rev-vdW-DF2 gives NiPdSn2S6 in Cm (on the lattice of PdPtSn2S6) an average electron effective mass of 0.45 m₀.

r²SCAN predicts that monoclinic SrAg2SnS3Se in P2 has a crystallographic density D_x of 4.985 g/cm³, an average distance from each atom to its closest neighbor of 2.535 Å, a lattice parameter a of 7.242 Å, a cell length b of 6.961 Å, a unit cell dimension c of 7.894 Å and a conventional unit cell angle β of 90.61 °.

Experiment gives HfW2 (Fd-3m) a density of 16.8 g/cm³ (approximate). r²SCAN gives hexagonal HfW2 in P6_3/mmc a crystallographic density D_x of 16.60 g/cm³, an average distance from each atom to its closest neighbor of 2.803 Å, a lattice parameter a of 5.393 Å, a unit cell dimension c of 8.678 Å and an average Hf-site bond length (16 nearest neighbors) of 3.179 Å.

In experiments on SnSe (Fm-3m), the volume is 27.27 Å³/atom (diffraction). rev-vdW-DF2 gives rock-salt SnSe in Fm-3m a volume of 27.4 Å^3/atom.

GGA-PBEsol gives monoclinic Pb6S3SeTe2 in Cm an average Pb-site bond length (4 nearest neighbors) of 2.972 Å.

r²SCAN predicts that monoclinic Sr3Ca3HfO8 in C2/m (uniaxially strained by +2% along [001], zero transverse strain) (remark: doubtful) has a hole effective mass (harmonic mean over directions) of 1.237 m₀.

PET-OMat-S (machine-learned potential) gives tetragonal YMnRh2 in P4/mmm (remark: without LO-TO splitting) a top zone-centre optical mode of 212 1/cm.

GGA-PBEsol predicts that MgNbPt2 in P4/mmm has a DOS near E_F (about ±0.2 eV) of 0.378 states/eV per atom.